Computed values

[r²SCAN with spin–orbit coupling] SrYCuTe2S (Cmcm), holes (remark: The undoped crystal's own electrons and holes change the coefficient by 10 μV/K or more up to 10¹⁸ per cm³ at 900 K, and the second set's often at heavier doping and lower temperature too. Those values hang on the gap, and on giving electrons and holes the same relaxation time. r2SCAN usually makes a gap too narrow. HSE06 gives these bands a gap of 1.04 eV): thermopower at 300 K for a doping level of 1e+18 cm⁻³ = 421 μV/K, thermopower at 300 K for a doping level of 1e+19 cm⁻³ = 236 μV/K, thermopower at 300 K for a doping level of 1e+20 cm⁻³ = 115 μV/K, thermopower at 300 K for a doping level of 1e+21 cm⁻³ = 27 μV/K
[r2SCAN meta-GGA] Cu2CdGeSe2S2 (C2), at 300 K: κ_lat (a axis) = 3.6 W/(m·K), κ_lat (b axis) = 3.6 W/(m·K), LTC along the c-axis = 3.9 W/(m·K)
[r²SCAN and r²SCAN+rVV10] Sr4SbAsO (I4mm): ε(0) = 18.4
[r2SCAN meta-GGA] LiSr2SiO4F (P21/m): mean Li on-site force constant = 66 N/m, mean Sr on-site force constant = 114 N/m, mean Si on-site force constant = 776 N/m, mean O on-site force constant = 262 N/m, mean F on-site force constant = 74 N/m
[r2SCAN meta-GGA] δ-Ni₂Al₃ (P3̄m1): average linear coefficient of thermal expansion (CTE) at 100 K = 4.2 ppm/°C, average linear coefficient of thermal expansion (CTE) at 200 K = 8.3 ppm/°C, average linear coefficient of thermal expansion (CTE) at 300 K = 9.8 ppm/°C, average linear coefficient of thermal expansion (CTE) at 400 K = 10.4 ppm/°C, average linear coefficient of thermal expansion (CTE) at 500 K = 10.7 ppm/°C, average linear coefficient of thermal expansion (CTE) at 700 K = 11.0 ppm/°C
[r²SCAN with spin–orbit coupling] chalcopyrite ZnSnAs2 (I-42d) (remark: The undoped crystal's own electrons and holes change the coefficient by 10 μV/K or more up to 10¹⁸ per cm³ at 600 K and up to 10¹⁹ at 900 K, and the second set's often at heavier doping and lower temperature too. Those values, of which some even have their sign reversed, hang on the gap, and on giving electrons and holes the same relaxation time. r2SCAN usually makes a gap too narrow. HSE06 gives these bands a gap of 0.71 eV): Seebeck coefficient at zero doping and 300 K with 1/τ(E) ∝ DOS(E) = -442 μV/K, Seebeck coefficient at zero doping and 600 K with 1/τ(E) ∝ DOS(E) = -200 μV/K, Seebeck coefficient at zero doping and 900 K with 1/τ(E) ∝ DOS(E) = -130 μV/K
[r2SCAN meta-GGA] Hf₂Ge (I4/mcm): ρ(300 K) = 23.0 μΩ cm [observed: resistivity = 40 μΩ cm (polycrystal, 293 K, four-probe)]
[r²SCAN+rVV10] YInSe₂ (R3̄m): Y c-axis RMS displacement at 298 K = 0.108 Å, rms thermal displacement of Y atoms normal to the c axis at 298 K = 0.089 Å, In c-axis RMS displacement at 298 K = 0.209 Å, rms thermal displacement of In atoms normal to the c axis at 298 K = 0.161 Å, Se c-axis RMS displacement at 298 K = 0.105 Å, rms thermal displacement of Se atoms normal to the c axis at 298 K = 0.100 Å
[r2SCAN meta-GGA] olivine-type Mn₂SiSe₄ (remark: without LO-TO splitting): highest phonon wavenumber at q = 0 (without LO–TO splitting) = 443 cm-1
[r²SCAN with spin–orbit coupling] NaOH·H₂O (Pbca), n-type conduction: thermopower at 600 K for a doping level of 1e+18 cm⁻³ = -495 μV/K, thermopower at 600 K for a doping level of 1e+19 cm⁻³ = -299 μV/K, thermopower at 600 K for a doping level of 1e+20 cm⁻³ = -126 μV/K
[r²SCAN+rVV10] BaHBr (P4/nmm): theoretical energy band gap = 3.43 eV
[r²SCAN+rVV10] BaHfSe₃ (P1̄): phonon free energy at 50 K = 19 meV/atom, phonon free energy at 100 K = 11 meV/atom, phonon free energy at 200 K = -18 meV/atom, phonon free energy at 298 K = -60 meV/atom, phonon free energy at 600 K = -230 meV/atom, phonon free energy at 1000 K = -517 meV/atom
[r2SCAN meta-GGA] CuMnZrS₄ (Imma), at 300 kelvin (remark: metallic, and in good metals electrons carry most of the heat; the lattice part leaves out scattering by electrons, so may be too high): lattice component of thermal conductivity (κl) = 3.0 W/(m·K), lattice thermal conductivity κ_pure of isotopically pure material = 3.0 W/(m·K), lattice thermal conductivity κL for 100 nm grains = 1.9 W/(m·K), thermal diffusivity due to phonons = 1.5 mm²/s, volumetric heat capacity at constant volume = 1.98 MJ/(m³ K), heat-capacity-weighted mean anharmonic linewidth relative to frequency (%) = 4.3
[r2SCAN meta-GGA] Nb₂AlC MAX phase (P6₃/mmc), at 600 kelvin (remark: metallic, and in good metals electrons carry most of the heat; by r2SCAN, their part is 45 W/(m K) at 300 K; the lattice part leaves out scattering by electrons, so may be too high): lattice component of thermal conductivity (κl) = 18 W/(m·K), lattice thermal conductivity κ_pure of isotopically pure material = 18 W/(m·K), lattice thermal conductivity κL for 100 nm grains = 13 W/(m·K), thermal diffusivity due to phonons = 6.6 mm²/s, volumetric heat capacity at constant volume = 2.68 MJ/(m³ K), heat-capacity-weighted mean anharmonic linewidth relative to frequency (%) = 0.67
[r2SCAN meta-GGA] SrTi₂O₅ (C2): conduction-band Fröhlich electron–phonon coupling constant = 3.01, polaron binding energy for electrons = 207 meV, e⁻ polaron eff. mass = 2.1 m0, average LO phonon energy = 67 meV
[r²SCAN+rVV10 and r²SCAN] SrP (P-62m) (remark: signs depend on the cell's orientation): piezoelectric charge constant (d11) = -1.9 pC/N